DFT results

Within r2SCAN+rVV10, CsInBr3 (Fm-3m) is found to have a crystal density of 4.38 g/cm3, an energy relative to competing phases of 22 meV per atom and a cohesive energy (E_coh) of 2.99 eV/atom.
Mg3Pd3InSb2 (P3m1, #156) was studied in r2SCAN, from the optical spectrum, where its plasma frequency ω_p of the free electrons equals 4.90 eV.
La2Al2Br (P63/mmc) was studied in PBEsol, where its crystal density equals 5.09 g/cm3 and its electronic DOS g(E_F) equals 0.39 per eV per atom.
Within HSE06, BiSbI4Cl2 (Cm, #8) is found to have a calculated lowest direct bandgap of 2.67 eV.
Within r2SCAN with independent particles and HSE06's gap, at long wavelengths, NaSrHfSbO6 (F-43m) is found to have an IPA birefringence Δn(0) in the static limit of 0.000 and an index of refraction n(λ → ∞) at the independent-particle level of 1.87.
Within HSE06, Cs2PbF6 (P-3m1, #164) is found to have an electronic contribution to the dielectric constant of 2.20, a min. optical phonon freq. (Γ point) of 47 cm⁻¹ and a top of the phonon spectrum at Γ with the LO–TO correction applied of 515 cm⁻¹.
CaCu (P63/mmc, #194) was studied in PBEsol, where its electrical resistivity of a square nanowire 8 nm wide at 300 K equals 21.4 μΩ-cm.
Within r2SCAN+rVV10, SnIF (Pnma) is found to have a cell volume per atom of 27 Å3/atom.
Within r2SCAN+rVV10, LiBiO2 (P21/m) is found to have a magnetic moment per atom of 0.0 μB/atom.
Sb2S3 (R-3m, #166) was studied in r²SCAN, where its calculated lowest direct bandgap equals 0.76 eV. As measured, Sb2S3 (Pnma) has a smallest direct gap of 1.72 eV (single crystal, optical absorption).
Within r²SCAN, fluorite-type AuIn2 is found to have a crystal density of 9.99 g/cm3, a cohesive energy (E_coh) of 3.05 eV/atom and an electronic DOS g(E_F) of 0.328 per eV per atom. In experiments on it, the density is 10.3 g/cm³.
Within r2SCAN+rVV10, from the optical spectrum, AcBiI (Cmcm, #63) is found to have a plasma frequency ω_p of the free electrons of 3.17 eV.
orthorhombic SiSe2 was studied in r2SCAN+rVV10, averaged at 300 K, where its average effective mass of holes equals 1.49 m_e.
Cs3CdI5 (I4/mcm, #140) was studied in r2SCAN+rVV10, where its crystal density equals 4.51 g/cm3, its energy relative to competing phases equals -2 meV per atom and its cohesive energy (E_coh) equals 2.67 eV/atom.
CsBi2ClF6 (C2/m) was studied in HSE06, where its calculated VBM–CBM gap equals 6.0 eV.
CaSn2Ge2Te5 (C2/m) (temperature: 300) was studied in PET-OMAD, anharmonic (SCPH), static frequency at 300 K (on a structure that the potential relaxed and DFT didn't), where its static frequency of the lowest Γ-point optical phonon at 300 K from SCPH with a machine-learned potential equals -12 cm⁻¹.
AgBr (P4/nmm, #129) was studied in HSE06+D3, where its cell volume per atom equals 23 Å3/atom. In the lab, AgBr (Fm-3m) shows a volume of 24.04 Å³/atom (diffraction).
Within r2SCAN+rVV10, KLiPdSb2 (Cmcm, #63) is found to have a formation energy per atom of -0.5 eV/atom.
Within r2SCAN+rVV10, NdIr2PtB2 (Cmmm, #65) (remark: 4f moments left out) is found to have a magnetic moment per atom of 0.0 μB/atom.
Within r²SCAN, Li2VO3 (C2/m) is found to have a highest magnetic moment on any atom of 0.75 μ_B, a saturation magnetization of 0.00 T and a FM stabilisation energy against the most favourable competing order of -17 meV per magnetic atom.
Within r²SCAN, Sr2AgSi3 (Fmmm, #69) is found to have a flat-surface solar absorptance of 60 %, a plasmonic FOM (−Re ε/Im ε) at 300 nm of 0.14, a reflectance (300 nm) of 46 % and a luminous transmittance in daylight (10 nm film) of 31 %.
RbKPtTe2 (Imm2, #44) (temperature: 300, bands: hse06, carriers: holes, doping: 19) was studied in AMSET (r2SCAN's bands fitted to HSE06's, with spin-orbit coupling), where its AMSET peak σS² along the most favorable axis divided by σS² along the least favorable axis at equal p-type doping and 300 K equals 209.0.
Cs2NaSb (P63/mmc, #194) (gap: own, wavelength: 589, thickness: 500) was studied in r²SCAN, where its calculated blueshift of the optical absorption onset from the electronic band gap equals 0.27 eV, its calculated Kane energy parameter of the lowest vertical band-to-band transition equals 0.00 eV, its polarization anisotropy of the absorption onset equals 0.14 eV, its absorption coefficient at 589 nm equals 32.90 per μm, its maximum theoretical power conversion efficiency (PCE) of a solar absorber layer 500 nm thick equals 22.0 % and its n at 589 nm equals 3.00.
Within r²SCAN, NaNi3SnS2 (R-3m) is found to have a formation energy per atom of -0.5 eV/atom.